First-principles data

Within DFT (r2SCAN), wurtzite InN [P63mc] (+4.5% shear strain between [1-100] and [0001]) (remark: doubtful: the gap is so narrow that the bands may be crossed or inverted) is found to have a calculated min. direct gap of 0.060 eV. In experiments on unstrained InN (wurtzite, P63mc), the band gap is 0.7 eV (298 K, approximate). Ca2AlVO6 [Fm-3m] was studied in PBE0-1/3, where its calculated min. direct gap equals 4.087 eV. wurtzite Si0.5Ge0.5 [P63mc, hexagonal] (at 4 GPa) was studied in WC, where its calculated min. direct gap equals 0.507 eV. CuAlSe2 [P42/m] (+2.25% biaxial strain in the (001) plane) was studied in DFT (r2SCAN), where its calculated min. direct gap equals 3.185 eV. As measured, unstrained CuAlSe2 (chalcopyrite, I-42d) has a band gap of 2.65 eV (110 K, direct). MgCd2HgS4 [Pm] (-2.4% uniaxial strain along [001]) was studied in hybrid DFT (HSE06), where its calculated min. direct gap equals 2.142 eV. Within hybrid DFT (HSE06), orthorhombic ordered Mg0.5Zn0.5O [Cmmm, orthorhombic] (+1.5% biaxial strain in the (001) plane, other dimensions held) is found to have a calculated min. direct gap of 3.715 eV. When Mg0.5Zn0.5O (alloy, P63mc) is measured, the band gap is 4.5 eV (film). triclinic Sc3CuO6 [P-1, triclinic] was studied in hybrid DFT (HSE06), where its calculated min. direct gap equals 2.365 eV. trigonal CaMg2Bi2 [P-3m1, trigonal] (+0.75% biaxial strain in the (0001) plane) was studied in DFT-PBEsol, where its calculated min. direct gap equals 0.403 eV. Within hybrid DFT (HSE06), monoclinic ordered PbS0.25Te0.75 [C2/m, monoclinic] (+0.75% uniaxial strain along [010]) is found to have a calculated min. direct gap of 1.137 eV. Within hybrid DFT (HSE06), α-V2O5 [Pmmn, orthorhombic] (+0.5% biaxial strain in the (001) plane) is found to have a calculated min. direct gap of 3.704 eV. In the lab, unstrained V2O5 (Pmmn) shows a smallest direct gap of 2.3 eV (powder, diffuse reflectance). Within HISS+SOC, trigonal TiPtS3Se [P3m1, trigonal] (+1.6% biaxial strain in the (0001) plane, other dimensions held) is found to have a calculated min. direct gap of 0.968 eV. Within DD-RSH-CAM, BaSrHf2O6 [R3] (+1.5% shear strain between [0001] and [11-20]) is found to have a calculated min. direct gap of 7.604 eV. Within PBE0-1/3, rhombohedral ZnSnO3 [R3c, rhombohedral] (on the lattice of CdSnO3) is found to have a calculated min. direct gap of 3.863 eV. Measurements on unstrained ZnSnO3 (R3c) find a band gap of 3.4 eV. Within hybrid DFT (HSE06), SnSi3O8 [Pmmm] is found to have a calculated min. direct gap of 5.207 eV. Within HLE17, orthorhombic Ga5BP6 [Pmm2, orthorhombic] (on the lattice of Ga5BAs6) is found to have a calculated min. direct gap of 1.256 eV. Within hybrid DFT (HSE06), rhombohedral ordered SrSe0.5Te0.5 [R-3m, rhombohedral] is found to have a calculated min. direct gap of 3.176 eV. triclinic CdHgIn2F10 [P-1, triclinic] (on the lattice of ZnHgIn2F10) was studied in DFT (r2SCAN), where its calculated min. direct gap equals 2.918 eV. Within DFT (r2SCAN), SeO2 [Fdd2] is found to have a calculated min. direct gap of 3.725 eV. hexagonal YFBr2 [P63/mmc, hexagonal] was studied in LDA (VWN), where its calculated min. direct gap equals 3.667 eV. Li3H3As2 [Pm] was studied in DD-r²SCANH, where its calculated min. direct gap equals 3.277 eV. Within HISS, PbCdSe2 [P3m1] is found to have a calculated min. direct gap of 2.015 eV. Within hybrid DFT (HSE06), orthorhombic Cs2PdSe2 [Immm, orthorhombic] is found to have a calculated min. direct gap of 2.370 eV. antiperovskite Mg3NSb (at 4 GPa) was studied in hybrid DFT (HSE06), where its calculated min. direct gap equals 1.540 eV. As measured, Mg3NSb (Pm-3m) has a smallest direct gap of 1.3 eV (film, 295 K, optical absorption onset). rock-salt BaTe [Fm-3m, cubic] (at 1 GPa) was studied in GW (G0W0 from PBE), where its calculated min. direct gap equals 2.772 eV.